Q: What does DFT-LDA give for hexagonal Cu2Ge3 (P63/mmc, no. 194)?
A: The density of states within about 0.2 eV of the Fermi level is 0.389 states/eV per atom.

Q: What does GAM give for rhombohedral FeAu (R-3m, no. 166) (remark: doubtful)?
A: The mean Fermi velocity is 3.801 10⁵ m/s.

Task: estimate the HSE result for monoclinic Y3Ga2SiGe (Cm, no. 8).
Answer: computed band gap 0.00 eV

Q: What does GGA-PBEsol give for LiAgCu4Ga2S8 (Amm2) (+1% biaxial strain in the (010) plane)?
A: The density of states within about 0.4 eV of the Fermi level is 0.624 states/eV per atom, the energy relative to the unstrained cell is 1.036 meV/atom and the mean in-plane stress, positive in tension is 0.914 GPa.

Q: What does SevenNet-0+D3(BJ) (machine-learned potential) give for monoclinic Ba2BiNbO6 (C2/m, no. 12)?
A: The lowest optical phonon at the zone centre (negative if imaginary) is 57.69 cm⁻¹.

Task: estimate the PET-OMat-S (machine-learned potential) result for tetragonal Mn2N (P42/mnm, no. 136).
Answer: volume 10.3 Å³ per atom

Q: What does PBEsol+DMFT give for tetragonal VMoFe (P4/nmm, no. 129) (with the lattice vectors of VCrFe)?
A: The computed band gap is 0.00 eV.

Task: estimate the SevenNet-l3i5 (machine-learned potential) result for monoclinic Cs2CaSnO4 (P2/m, no. 10).
Answer: bulk modulus 71 GPa

Q: What does HSE give for orthorhombic Ba2BiTaO6 (Pmm2, no. 25)?
A: The computed band gap is 2.72 eV.
When Ba2BiTaO6 (R-3) is measured, the band gap is 3.2 eV (film, 40 nm, optical absorption).

Q: What does r²SCAN give for Ta7W (Cmmm) (-2% uniaxial strain along [100])?
A: The longest distance from W to its first shell of neighbours is 2.803 Å and the mean transverse strain is 0.751 %.

Q: What does HSE give for rhombohedral Ti2PtAl3 (R-3m, no. 166)?
A: The computed band gap is 0.00 eV.

Task: estimate the SOGGA result for tetragonal CaAuCd3 (I4mm, no. 107).
Answer: volume 23.0 Å³ per atom

Q: What does Stillinger-Weber (force field) give for CdHg3S2TeSe (Imm2) (Imm2 order with 100% unlike pairs)?
A: The transverse speed of sound in a polycrystal is 1.737 km/s and the elastic Debye temperature is 191.3 K.

Task: estimate the GGA-PBEsol result for CuAu-ordered Ga2PAs.
Answer: lowest optical phonon at the zone centre (negative if imaginary) 85.31 cm⁻¹

Task: estimate the TPSS result for tetragonal Ga3Al2As5 (I-4m2, no. 119) (ε = +3% along [100], all other strain components zero).
Answer: computed smallest direct gap 0.726 eV
In experiments on Al0.40Ga0.60As (alloy, F-43m), the band gap is 1.92 eV (film, 296 K, band-edge photoluminescence peak energy, composition by AES).

Task: estimate the DFT-LDA result for Ca2Al3Ga5 (Amm2) (+2% biaxial strain in the (010) plane).
Answer: computed band gap 0.00 eV